First-principles data

Pt5GaAs (P4/mmm), strained +4.5% in shear between [100] and [001] | r2SCAN | mean NN distance: 2.561 Å | shortest As nearest-neighbour distance: 2.471 Å | longest center-to-vertex distance in the As coordination polyhedron: 2.600 Å
D022 NbNi3 | TM (remark: doubtful: it includes the strain energy of another functional's geometry) | formation enthalpy: -0.3 eV/atom [lab value: NbNi3 (Pmmn): formation enthalpy -127.2 kJ/mol, or -0.3296 eV/atom (powder, calorimetry)]
Ti3Ru2Ga3 (P-62m) | MACE-MPA-0 (machine-learned potential) | elastic modulus C44: 56.77 GPa | Poisson's ratio from the Hill-averaged bulk and shear moduli: 0.328 | longitudinal sound velocity vl (polycrystalline): 5.119 km/s | transverse acoustic velocity vT in polycrystalline form: 2.592 km/s | Debye temperature ΘD from the average sound velocity: 347.1 K
Ag8Pb (I4/mmm) | EAM (force field) | incompressibility: 85 GPa
Ga5N2As2Sb (R3m) | HSE06 (remark: doubtful: it includes the strain energy of another functional's geometry) | formation enthalpy: 0.0 eV/atom
SrTaH7 (P21/m), at 6 GPa | PET-OMat-S (machine-learned potential) | atomic volume: 9 Å3/atom
CsBiSSe (R3m) | r2SCAN+SOC (remark: doubtful) | harmonic average of the effective mass of holes over crystal directions: 0.749 m_0
ordered Ga0.8Al0.2As (I-4), ε_biax = +1.5% in the (001) plane | HSE06@PBE | computed lowest direct bandgap: 1.278 eV [lab value: Ga0.8Al0.2As (alloy, F-43m): band gap 1.7 eV (film, host layers of quantum well solar cell)]
dimorphite (tetraarsenic trisulfide) (Pnma), ε_biax = +1% in the (001) plane | rev-vdW-DF2 | atomic volume: 26 Å3/atom [lab value: unstrained As4S3 (Pnma): volume 26.08 Å³/atom (diffraction)]
Fe2Pd7 (P-31m) | EAM (force field) | elastic modulus C44: 48.05 GPa | Poisson's ratio from the Hill-averaged bulk and shear moduli: 0.370 | longitudinal sound velocity vl (polycrystalline): 4.884 km/s | transverse acoustic velocity vT in polycrystalline form: 2.219 km/s | Debye temperature ΘD from the average sound velocity: 308.4 K
NaAg2GeSi (I4mm), in the unit cell of SrAg2GeSi | PBEsol | DOS within ~0.2 eV of EF: 0.440 states/eV per atom
AuSnSb (P3m1) | PBEsol | unit-cell parameter a: 4.110 Å | cell parameter along the c axis: 4.994 Å | density ρ: 9.944 g/cc | mean NN distance: 2.770 Å
Ca2CoO3 (C2/m) | LDA (remark: not the ground state) | maximum local spin moment: 2.385 μB
GaScO3 (R3m) | r2SCAN | harmonic average of the effective mass of holes over crystal directions: 0.744 m_0
ZrIrAs (P4/nmm) | HISS | DOS within ~0.2 eV of EF: 0.237 states/eV per atom
AgPS (Pnma) | TM | atomic volume: 20 Å3/atom